Formula  Space group  System  Method  Remark  Result  observed
trigonal ordered Ga0.5Al0.5As  P3m1  -  HSE  -  lattice parameter along the a axis 4.008 angstrom; lattice constant c 19.79 angstrom; mass per unit volume 4.462 g/cm³; average nearest-neighbor distance 2.458 angstrom  -
cubic RuLiCs2C6N6  Fm-3m  -  MACE-MPA-0 (machine-learned potential)  -  wavenumber of the lowest-lying optical phonon at the Brillouin zone centre (negative if imaginary) -48.89 cm-1  -
beta-tellurium dioxide  Pbca  -1.6% uniaxial strain along [001]  HSE06+D3  -  lattice parameter along the a axis 5.491 angstrom; b-axis lattice constant 5.597 angstrom; lattice constant c 12.15 angstrom; mass per unit volume 5.676 g/cm³; average nearest-neighbor distance 1.892 angstrom; distance from oxygen to the closest atom in its first coordination shell 1.889 angstrom  TeO2 (Pbca): a = 5.464, b = 5.607, c = 12.035 Å (diffraction, on the paper's own axes); unstrained TeO2 (orthorhombic, Pbca): density = 5.9 g/cm³ (298 K)
ordered SnSe0.5Te0.5  -  nanosheet  sX-LDA  -  electron affinity 3.6 eV  -
orthorhombic Ru5Mo  Cmmm  -  revTPSS  -  DOS within ~0.2 eV of EF 1.080 states/eV per atom  -
orthorhombic BiY3O7  Cmcm  -  r²SCAN  -  heat of formation -3.0 eV atom⁻¹  -
tetragonal lanthanum  I4/mmm  -  WC  -  average volume per atom 35 Å³/atom  La (Fm-3m): volume = 37.13 Å³/atom (diffraction)
monoclinic InCs2Sb  P2_1/m  -0.5% uniaxial strain along [010]  GGA-PBEsol  doubtful: the gap is so narrow that the bands may be inverted  hole conductivity effective mass (directional harmonic mean) 0.862 m₀  -
orthorhombic Al2In3N3Sb2  Imm2  -  WC  -  DOS within ~0.2 eV of EF 0.183 states/eV per atom  -
Ba4CaO5  I4/m  -  GGA-PBEsol  -  heat of formation -2.6 eV atom⁻¹  -
monoclinic C2H7NS  Cc  at 1.5 GPa  rVV10  -  average volume per atom 9 Å³/atom  C2H7NS (Cc) at ambient pressure: volume = 9.54 Å³/atom (193 K, diffraction)
monoclinic ordered W0.5Mo0.5Se0.75Te1.25  Cm  -  r²SCAN+rVV10  -  calculated Eg (direct) 1.085 eV  -
orthorhombic WRb2ClI2Br3  Fmm2  +1% uniaxial strain along [100]  GGA-PBEsol  -  average volume per atom 33 Å³/atom  -
monoclinic FeCrSr4O6  C2/m  +1.6% uniaxial strain along [001]  GGA-PBEsol  doubtful  strain energy per atom 1.832 meV per atom; uniaxial stress (+ tensile, − compressive) 2.019 GPa  -
trigonal Ag2CaS2  P-3m1  at 5 GPa  r²SCAN  -  hole conductivity effective mass (directional harmonic mean) 0.490 m₀; median ħω of optical transitions 5.820 eV  -
LaAgOSe  P4/nmm  -  QSGW  -  calculated Eg (direct) 2.735 eV  -
Y2S3  Ia-3  -  GGA-PBEsol  -  heat of formation -2.1 eV atom⁻¹  Y2S3 (P21/m): formation enthalpy = -1180 kJ/mol (298 K)
rhombohedral ordered Cd0.6Mg0.4Se0.6Te0.4  R3m  at 4 GPa  HSE  -  calculated band gap 0.0 eV  -
tetragonal Ni2LaS4  I4_1/a  spins alternating (001) planes  r²SCAN  -  average volume per atom 19 Å³/atom  -
cubic AgMo3  Pm-3n  -  r²SCAN  -  mass per unit volume 10.37 g/cm³; average nearest-neighbor distance 2.586 angstrom; lattice parameter along the a axis 5.023 angstrom; mean bond length between the Ag site and its 12 nearest neighbours 2.808 angstrom  -
C28H16N2  C2/c  -  r²SCAN+D3(BJ)  doubtful  electron effective mass m* 4.12 m₀  -
tetragonal Ga3FeLa  I4mm  -  r²SCAN  -  heat of formation -0.4 eV atom⁻¹  -
hexagonal SnFe3  P6_3/mmc  -  GGA-PBEsol  -  DOS within ~0.2 eV of EF 0.660 states/eV per atom; electron spin polarization in an energy window around EF -7.63 %; maximum spin magnetic moment on a single atom 2.239 Bohr magnetons  ordered moment = 2.2 μB (for Fe, saturation magnetisation)
K2SnBr6  Fm-3m  on the lattice of K2SnCl6  SCAN  -  calculated Eg (direct) 1.179 eV  -